First-principles data

AgLiMoO₄ (I-4, No. 82), (100) surface, 12.6 Å thick layer by HSEsol -> calculated direct band gap 4.435 eV
IrNi (I41/amd) by SevenNet-0 (machine-learned potential) -> elastic stiffness c44 91.62 GPa, VRH Poisson's ratio 0.412, polycrystalline P-wave velocity 4.612 km s⁻¹, shear sound speed (polycrystalline) 1.782 km s⁻¹, Debye temperature Θ_D from the average sound velocity 257.9 K
MoNbSe₈Ta₂ (P-6m2, No. 187), vanadium on the Nb site, 1/4 substitution by MACE-MPA-0 (machine-learned potential) (remark: doubtful: it includes the strain energy of another functional's geometry) -> substitution energy E_sub 0.42 eV
ordered Mg₀.₅Hg₀.₅O (C2/c, No. 15) by PBEsol -> hole effective mass m_h* harmonically averaged over directions 1.043 m_0, VRH shear modulus G 40.86 GPa, Young's modulus (Voigt–Reuss–Hill average) 107.8 GPa, VRH Poisson's ratio 0.319, polycrystalline P-wave velocity 4.329 km s⁻¹
Ge₂Si₅Sn₇ (Imm2, No. 44), Bi on the Sn site (BiSn) (site 6 of 7), 1/14 substitution by MS1 (remark: doubtful: it includes the strain energy of another functional's geometry) -> substitution energy E_sub 0.95 eV
Hf3V2Ge3 (P63/mcm), Mo substituting for Hf, 1 in 12 by BLYP -> density of states within about 0.4 eV of the Fermi energy 0.658 states/eV per atom
NiRuW₂ (I4/mmm, No. 139) by MS1 -> density of states within about 0.2 eV of the Fermi energy 0.448 states/eV per atom, ⟨v_F⟩ 6.634 10⁵ m/s
Pt₈Ta (I4/mmm, No. 139), (110) surface, 5.9 Å thick layer by PET-MAD-S 1.6 (machine-learned potential) -> surface energy per unit area 1.86 J m⁻²
Bi₂Pd₃S₂ (I2₁3, No. 199), neutral S-on-Pd antisite (SPd), 28-atom supercell by r²SCAN -> density of states within about 0.4 eV of the Fermi energy 0.290 states/eV per atom
D019 Fe₃Ge by BEEF-vdW -> density of states within about 0.4 eV of the Fermi energy 0.745 states/eV per atom, spin polarization near E_F -26.57 %, maximum spin magnetic moment on a single atom 2.146 μ_B [expt.: ordered moment 2 μB (hexagonal kagome, Mn3Sn type, for Fe)]
ordered Hf₁.₅Zr₁.₅CN₂ (P3m1, No. 156), O on the C site (OC) (next to 6 Zr), 1/6 substitution by HSE06 -> substitution energy E_sub -3.18 eV
GeBi4Te7 (P-3m1), iridium at the bismuth position (site 2 of 2), substituted fraction x = 1/12 by MS0 (remark: doubtful: it includes the strain energy of another functional's geometry) -> substitution energy E_sub 0.70 eV
AlGa₅N₃Sb₃ (Cm, No. 8), neutral Al-on-Sb antisite (AlSb) (site 2 of 2), 36-atom supercell by HSE12 (remark: doubtful: the k-mesh, or the interpolation on it, may be too coarse) -> calculated largest energy gap near the Fermi level 1.004 eV, calculated HOMO-LUMO energy gap ΔE_HL 1.004 eV
MgY5Sc4 (P4/mmm), (110) surface, 7.3 Å film by HSE06 (remark: doubtful: it includes the strain energy of another functional's geometry) -> surface energy per unit area 1.06 J m⁻²
Pt₃Sb₂ (Ibam, No. 72), (110) surface, 11.1 Å thick layer by r²SCAN+D3(BJ) -> surface energy per unit area 1.79 J m⁻²
ordered NbAs₀.₅P₀.₅ (Cm, No. 8) by r²SCAN -> mean atomic volume 16.7 Å3/atom